Simulation summary

## Rh3Zn (Pm-3m)
r²SCAN results
density of states within about 0.2 eV of the Fermi energy: 1.085 states/eV per atom
avg. Fermi velocity vF: 3.467 10⁵ m/s
directionally averaged bare plasma frequency: 6.077 eV
(ρλ)_avg over directions: 6.337 10⁻¹⁶ Ω m²

## La4Pd2Zn2BC (I4/mmm)
rVV10 results
density of states within about 0.2 eV of the Fermi energy: 0.669 states/eV per atom

## Pt3S (Cmcm)
WC results
density of states within about 0.2 eV of the Fermi energy: 0.644 states/eV per atom

## Cd4ZnO5 (I4)
LDA results
density of states within about 0.2 eV of the Fermi energy: 0.204 states/eV per atom

## AuGeAs2 (C2/m), (100) in-plane biaxial strain of +3%, no out-of-plane cell relaxation
LDA results
density of states within about 0.2 eV of the Fermi energy: 0.327 states/eV per atom
avg. Fermi velocity vF: 8.723 10⁵ m/s

## ScNb2Mg (P4/mmm)
LDA (VWN) results
remark: doubtful: the average over energy may be far from the value at the Fermi level itself, and can even change the other way
density of states within about 0.2 eV of the Fermi energy: 1.130 states/eV per atom

## NiCoO2 (R-3m), same cell size and shape as PtCoO2
PBEsol+SOC results
density of states within about 0.2 eV of the Fermi energy: 0.980 states/eV per atom
maximum local spin moment: 0.660 μ_B
largest orbital moment magnitude on any atom: 0.080 μ_B

## VPdGa2 (P4/mmm), same cell size and shape as VNiGa2
HSE06 results
density of states within about 0.2 eV of the Fermi energy: 0.366 states/eV per atom
avg. Fermi velocity vF: 5.312 10⁵ m/s

## AlNiP (P4/nmm)
LDA results
density of states within about 0.2 eV of the Fermi energy: 0.141 states/eV per atom

## Y2InAl (Amm2), same cell size and shape as Y2InSn
MS1 results
density of states within about 0.2 eV of the Fermi energy: 0.847 states/eV per atom

## MgRhGa (P-62m)
BLYP results
density of states within about 0.2 eV of the Fermi energy: 0.406 states/eV per atom

## ZrNbCSn (P-3m1)
WC results
density of states within about 0.2 eV of the Fermi energy: 0.412 states/eV per atom

## MoPdNi2Ge2 (P4mm)
TPSS results
density of states within about 0.2 eV of the Fermi energy: 0.840 states/eV per atom

## TiPtCoAl (F-43m)
LDA results
remark: not the ground state
density of states within about 0.2 eV of the Fermi energy: 1.040 states/eV per atom
avg. Fermi velocity vF: 2.371 10⁵ m/s
spin polarization near EF: -15.06 %
maximum local spin moment: 0.603 μ_B

## SrCaLa4In2N2 (I4/mmm), uniaxial ε_[110] = +3.6%, ε⊥ = 0
r2SCAN+SOC results
density of states within about 0.2 eV of the Fermi energy: 0.367 states/eV per atom
E(ε) − E(0): 11.95 meV/atom
uniaxial stress (tension positive): 3.790 GPa

## zirconium monogermanide (Cmcm), (001) biaxial strain, ε = -3%
r²SCAN results
density of states within about 0.2 eV of the Fermi energy: 0.327 states/eV per atom
avg. Fermi velocity vF: 4.348 10⁵ m/s
E(ε) − E(0): 26.12 meV/atom
mean in-plane stress σ∥ (positive = tensile): -7.563 GPa

## ZrHfNi2Ge4 (P4mm)
PBEsol results
density of states within about 0.2 eV of the Fermi energy: 0.592 states/eV per atom

## La2Pt2Hg (Immm), same cell size and shape as La2Pt2Zn
HSE06 results
density of states within about 0.2 eV of the Fermi energy: 0.459 states/eV per atom

## Ti5Ir (Cmmm)
AM05 results
density of states within about 0.2 eV of the Fermi energy: 1.379 states/eV per atom

## D03 triiron silicide
MVS results
density of states within about 0.2 eV of the Fermi energy: 0.749 states/eV per atom
avg. Fermi velocity vF: 3.979 10⁵ m/s
spin polarization near EF: -53.49 %
maximum local spin moment: 2.718 μ_B
experimental value: ordered moment = 1.2 μB (for Fe)

## B2 VRu (Pm-3m), +2% biaxial strain in the (110) plane
rev-vdW-DF2 results
density of states within about 0.2 eV of the Fermi energy: 1.769 states/eV per atom
avg. Fermi velocity vF: 2.811 10⁵ m/s
E(ε) − E(0): 11.98 meV/atom
mean in-plane stress σ∥ (positive = tensile): 7.016 GPa

## Pt4Au (R-3m)
HSE06 results
density of states within about 0.2 eV of the Fermi energy: 0.939 states/eV per atom

## WMoNiAl (F-43m)
HISS results
density of states within about 0.2 eV of the Fermi energy: 0.585 states/eV per atom
avg. Fermi velocity vF: 4.035 10⁵ m/s

## InGaSbP (P4/nmm), on the lattice of InGaSbAs
r²SCAN results
remark: doubtful
density of states within about 0.2 eV of the Fermi energy: 0.341 states/eV per atom

## Ag2SbTe (P-6m2)
LDA (VWN) results
density of states within about 0.2 eV of the Fermi energy: 0.508 states/eV per atom

## Zr6GaSb (Pm-3)
mBEEF results
density of states within about 0.2 eV of the Fermi energy: 1.247 states/eV per atom

## IrRh3 (I4/mmm)
HISS results
density of states within about 0.2 eV of the Fermi energy: 0.737 states/eV per atom
avg. Fermi velocity vF: 6.879 10⁵ m/s

## Zn3Sc2Os (P4/mmm)
HSE06 results
remark: doubtful
density of states within about 0.2 eV of the Fermi energy: 0.279 states/eV per atom

## HfSnS2Se2 (Cm), under uniaxial strain of -4.5% in the [001] direction
r2SCAN+D3(BJ)-ATM results
density of states within about 0.2 eV of the Fermi energy: 0.058 states/eV per atom
E(ε) − E(0): 15.94 meV/atom
uniaxial stress (tension positive): -4.601 GPa

## Hf2Ta2CN3 (P3m1)
HSE06 results
density of states within about 0.2 eV of the Fermi energy: 0.311 states/eV per atom

## Ta3VRh4 (I4/mmm)
MS1 results
density of states within about 0.2 eV of the Fermi energy: 0.830 states/eV per atom

## Ti3Pt (Pm-3n)
LDA results
density of states within about 0.2 eV of the Fermi energy: 1.185 states/eV per atom